Simulation summary

Calculations on rhombohedral double perovskite Ba<sub>2</sub>BiTaO<sub>6</sub> with DFT (PBE) yield a volume of 16.3 Å³ per atom.

Calculations on niobium(V) oxide (I4/mmm, No. 139) (pressurized to 1.5 GPa) with DFT (PBE) yield a volume of 18.9 Å³ per atom. Experimentally, Nb2O5 (C2/c) at ambient pressure has a volume of 11.91 Å³/atom (diffraction).

Calculations on CaPbF4 (P4/nmm) with PBE+D3(BJ) yield a volume of 15.9 Å³ per atom.

With DFT (PBE), we obtain for CoPdNi (P3m1, No. 156) (-1% biaxial strain parallel to (11-20)) a volume of 12.4 Å³ per atom.